crystal	space group	system	theory	remark	result	measured
Mg4Mn3S6Se	R3m	-	PBEsol+DMFT	-	largest lasting magnetic moment of any d shell in the paramagnetic regime 4.812 μB; largest instantaneous d-electron local moment 4.831 μB	-
Nb2Ru3	I4/mmm	-	r2SCAN	-	atomic volume 16 Å3/atom	-
Cr4NiGaC2	P-6m2	-	r2SCAN	-	R at 589 nm 59.17 %; 589 nm refractive index 3.335; 193 nm refractive index 1.867; optical constant k at λ = 193 nm 2.933	-
Cd6Zn	R-3	-	r2SCAN	-	calculated bandgap 0.0 eV	-
Sc3InGaN5	Imm2	under biaxial strain of -4.5% in the (001) plane	HSE06	-	atomic volume 11 Å3/atom	-
Y4SnSiS2	I-4m2	-	SevenNet-0 (machine-learned potential)	-	atomic volume 24 Å3/atom	-
Al3BP4	Amm2	-	HSE06	-	heat of formation -0.5 eV atom⁻¹	-
Al4GaNP4	Imm2	under uniaxial strain of +2% in the [001] direction, other dimensions fixed	HSE06@PBE	-	calculated lowest direct band-gap energy E_dir 1.399 eV	-
Ti2Ru4Ni2Al3Si	I4mm	under biaxial strain of -3% in the (001) plane	PBEsol	-	atomic volume 12 Å3/atom	-
Mo2Pt3	P3m1	under 12 GPa pressure	PET-OMat-S (machine-learned potential)	-	atomic volume 15 Å3/atom	-
Sc5Ag4Zn	P4/mmm	under uniaxial strain of -4.5% in the [110] direction, other dimensions fixed	r2SCAN	-	average nearest-neighbour interatomic distance 2.847 angstrom; minimum first-shell distance around Zn 2.796 angstrom; longest Zn–X distance (X = first-shell neighbor) 2.884 angstrom	-
Au2InPd7Sn2	Cm	under 10 GPa pressure	HSE06	-	calculated bandgap 0.0 eV	-
Ge2TeSe	P4/mmm	uniaxial [110] strain of -0.5%	r2SCAN+rVV10	-	atomic volume 24 Å3/atom	-
MgLaIrGe2	I-4m2	uniaxial [001] strain of +2.4%	PET-MAD-S 1.6 (machine-learned potential)	-	strain energy 2.087 meV atom⁻¹; applied uniaxial stress (σ > 0 for tension) 1.462 GPa	-
Ni5Si	Pmmn	FM state	AM05	-	calculated bandgap 0.0 eV	-
UCo2Si2	P4/nmm	-	PET-OMat-S (machine-learned potential)	-	arithmetic mean of the Voigt and Reuss shear moduli 63.51 GPa; Hill Young's modulus EH 169.3 GPa; stiffness matrix element C11 253.8 GPa; stiffness matrix element C12 99.92 GPa; stiffness matrix element C13 145.8 GPa; stiffness matrix element C33 234.7 GPa	-
Ga2NSb	P3m1	+1.5% shear strain between [1-100] and [0001]	PBEsol	-	average nearest-neighbour interatomic distance 2.154 angstrom; minimum first-shell distance around N 1.949 angstrom; longest N–X distance (X = first-shell neighbor) 2.099 angstrom	-
Ni2GeS4	Fd-3m	under biaxial strain of -1.5% in the (001) plane	r2SCAN+SOC	-	density of states within about 0.4 eV of the Fermi energy 0.693 states/eV per atom; strain energy 0.954 meV atom⁻¹; mean in-plane stress σ∥ (positive = tensile) -0.484 GPa	-
Cs6GaBAs4	C2	-	PBEsol	doubtful	hole effective mass (harmonic mean over directions) 2.096 m₀	-
chalcopyrite CuInS2	I-42d	-	PBEsol	-	atomic volume 21 Å3/atom	volume = 21.22 Å³/atom (diffraction)
Cr2P	Fm-3m	-	OFR2	-	net spin moment 1.3 Bohr magnetons per atom	-
Mn3Au4In	I4/mmm	-	mBEEF	not the ground state	density of states within about 0.2 eV of the Fermi energy 0.377 states/eV per atom; spin polarisation near the Fermi level -29.29 %; maximum atom-resolved spin moment 4.227 μB	-
Co3RuAl2	Cm	-	PET-OMat-S (machine-learned potential)	-	atomic volume 12 Å3/atom	-
CdAlAsTe	R3m	-	LDA	-	atomic volume 27 Å3/atom	-